Computed values

v2-sregTM predicts that NaIn3P2S2 (space group P-4m2) has a me* of 0.15 mₑ.
rVV10 gives SnTi₂ZrS₈ (space group P2/m) ((001) in-plane biaxial strain of +1.5%) an electronic DOS in a window of about ±0.4 eV centered on the Fermi energy of 0.182 states/eV per atom, a strain energy of 4.200 meV/atom and an average in-plane stress (σxx + σyy)/2 (tensile > 0) of 2.004 GPa.
GLLB-SC gives α-BeO ((10-10)-plane biaxial strain: +2%, cell clamped out of plane) a calculated energy band gap of 10.79 eV. As measured, unstrained BeO (wurtzite, P63mc) has a band gap of 10.6 eV.
AM05 gives Pb₂TlKBr₆ (space group R3) a me* of 0.60 mₑ.
r²SCAN gives Cu3Au-type Pt₃Cr ((001) in-plane biaxial strain of -0.75%) a magnetic moment of 0.75 μB/atom. In the lab, Pt3Cr (Pm-3m) shows a net moment of 0.63 μB/atom (from the magnetisation, on an annealed alloy).
HSE predicts that Ga₃LiAs₂Te₂ (space group P-4m2) has a mass density of 4.951 g/cc, an average nearest-neighbor distance ⟨dNN⟩ of 2.544 Å, a lattice parameter a of 4.120 Å, a unit-cell parameter c of 12.27 Å and a Li-site bond length averaged over the 4 nearest neighbours of 2.703 Å.
PET-MAD-S 1.6 (machine-learned potential) gives Sc₂SeS₂ (space group Fdd2) a K0 of 54 GPa.
GGA-PBEsol predicts that SnSrO₃ (space group R-3) (remark: without LO-TO splitting) has an ω_max(Γ) of 594 1/cm.
GGA-PBEsol predicts that FeBiB₂O₆ (space group R-3) (lattice fixed to that of YFeB₂O₆) has a lowest optical-branch frequency at the BZ center (negative for an imaginary mode) of 108.0 1/cm.
HSE12s gives AlSc₂N (space group P6₃/mmc) a C33 of 253.3 GPa, a C44 of 87.13 GPa, a Poisson's ratio νH in the Hill approximation of 0.196, a longitudinal wave speed cL in a polycrystal of 8.411 km/s, a polycrystalline transverse sound velocity of 5.172 km/s and an elastic Debye temperature θD of 674.0 K.
GGA-PBEsol gives PbCd₄S₃Te₂ (space group R3m) (remark: without LO-TO splitting) an ω_max(Γ) of 283 1/cm.
HSE predicts that Zn₂AgY₃ (space group P4/mmm) has an electronic DOS in a window of about ±0.2 eV centered on the Fermi energy of 0.666 states/eV per atom, a Voigt–Reuss–Hill shear modulus of 34.86 GPa, an aggregate Young's modulus Y (VRH) of 88.35 GPa, a C11 of 94.95 GPa, a C12 of 48.46 GPa and a C13 of 46.19 GPa.
TASK gives BaAl2S4 (space group Ama2) a me* of 0.69 mₑ.
SOGGA gives Al₂TeSe₄ (space group I4/m) ([110] axis strained uniaxially by -1%) (remark: doubtful: the k-points may have missed a band edge, or a crossing of bands) a calculated smallest direct gap of 1.810 eV.
r²SCAN+rVV10 predicts that OsFrF₆ (space group R-3m) (remark: doubtful) has a hole conductivity effective mass (directional harmonic mean) of 9.282 mₑ.
SOGGA gives NbYO₄ (space group P2/c) ([100] axis strained uniaxially by +2.4%) a lowest optical-branch frequency at the BZ center (negative for an imaginary mode) of 145.2 1/cm.